Calculated properties

Task: estimate the N12-SX result for SnHgCu2S4 (I-42m) ((001)-plane biaxial strain: -1%).
Answer: calculated Eg^dir 0.803 eV
In experiments on unstrained SnHgCu2S4 (I-42m), the band gap is 0.9 eV (powder, diffuse reflectance).

Task: estimate the hybrid DFT (HSE06) result for Cs2ScI5 (P4/mmm).
Answer: calculated Eg^dir 3.141 eV, polycrystalline shear modulus in the Voigt-Reuss-Hill approximation 3.29 GPa, VRH-averaged elastic modulus E 8.64 GPa, stiffness matrix element C11 14.15 GPa, stiffness matrix element C12 1.13 GPa and stiffness matrix element C13 3.48 GPa

Q: What does DD-RSH-CAM give for TiZrRb4Sb4 (I222)?
A: The calculated Eg^dir is 0.856 eV.

Q: What does hybrid DFT (HSE06) give for MgSe (R3m)?
A: The calculated Eg^dir is 3.652 eV.
In experiments on MgSe (zincblende, F-43m), the band gap is 4.0 eV.

Task: estimate the evGW0@PBEsol result for C20H17ClN2O4 (P1) (pressurized to 8 GPa).
Answer: calculated Eg^dir 5.053 eV

Task: estimate the GLLB-SC result for Mg2SiS4 (P-3m1).
Answer: calculated Eg^dir 4.594 eV

Q: What does optB88-vdW give for monoclinic L-histidine (C6H9N3O2)?
A: The calculated Eg^dir is 4.310 eV.

Q: What does vdW-DF2 give for TiPbAs2O8 (C2/m) ((010)-plane biaxial strain: +4.5%)?
A: The calculated Eg^dir is 2.469 eV.

Q: What does GW (G0W0@PBE) give for GeSiO3 (Pm-3m) (cell parameters taken from GeTiO3)?
A: The calculated Eg^dir is 3.128 eV and the median optical transition energy E_med is 6.184 eV.

Q: What does hybrid DFT (HSE06) give for manganese selenide (P-3m1) ((0001)-plane biaxial strain: -2%)?
A: The calculated Eg^dir is 2.786 eV and the maximum atom-resolved spin moment is 4.385 μB.
Experimentally, MnSe (F-43m) has a band gap of 3.4 eV (film).

Task: estimate the hybrid DFT (HSE06) result for Al2B6N5P3 (P3m1) (+1% uniaxial strain along [1-100]).
Answer: calculated Eg^dir 1.805 eV and median optical transition energy E_med 8.458 eV

Task: estimate the HSE06+D3 result for TiZr2S2Se4 (P3m1).
Answer: calculated Eg^dir 0.834 eV